Calculations on Cl6HoSc [F222, no. 22] with r2SCAN+rVV10 yield an average volume per atom of 27.9 Å³/atom.
With r2SCAN+rVV10, we obtain for half-Heusler FeNbSb an average volume per atom of 17.2 Å³/atom.
Calculations on HfSe4Ti [P2/m, no. 10] with optB86b-vdW yield an average volume per atom of 23.2 Å³/atom.
Calculations on CoZr2 [I4/mcm, no. 140] with r²SCAN yield an average volume per atom of 18.4 Å³/atom. In experiments on it, the volume is 18.62 Å³/atom (diffraction).